Computed values

AcHgO₆I (P312), (0001) plane strained biaxially by +3% | SCAN+rVV10 | average volume per atom: 15.8 Å³/atom
γ-MoC (P6̄m2) | r2SCAN+rVV10 | average volume per atom: 10.3 Å³/atom
zircon-type LuPO₄, +1.5% axial strain in the [001] direction | PBEsol | average volume per atom: 11.5 Å³/atom [experiment: unstrained LuPO4 (I41/amd): volume 11.44 Å³/atom (298 K, diffraction)]
NaCuC₂ (P4/mmm) | B3PW91 | average volume per atom: 18.1 Å³/atom
Ge₂SeTe (Pmm2) | SCAN | average volume per atom: 24.9 Å³/atom
PdGeS2Se (C2/m) | optB88-vdW | average volume per atom: 23.0 Å³/atom
Rb2TaSBr5 (I4mm) | PET-OMAD-S (machine-learned potential) | average volume per atom: 31.3 Å³/atom
BaMgAsH (P3m1) | optB88-vdW | average volume per atom: 22.8 Å³/atom
antifluorite Li₂Po | HSE06 | average volume per atom: 24.8 Å³/atom
Sr₃CaH₈ (I4/mmm) | LDA | average volume per atom: 14.9 Å³/atom
K₂NaYI₆ (R3) | r2SCAN | average volume per atom: 43.8 Å³/atom
Pt2Ag5 (C2/m) | PET-OMat-S (machine-learned potential) | average volume per atom: 17.0 Å³/atom
KMgPCl6 (P312), +1.2% biaxial strain in the (10-10) plane | LDA | average volume per atom: 25.6 Å³/atom
MgZn₄SSe₄ (I4̄m2) | LDA | average volume per atom: 22.3 Å³/atom
Mg2Sc6C (Fm-3m) | PET-OMAD-S (machine-learned potential) | average volume per atom: 21.2 Å³/atom
LaYCu₂O₄ (P6̄m2), 2/2 SL | PBEsol | average volume per atom: 16.4 Å³/atom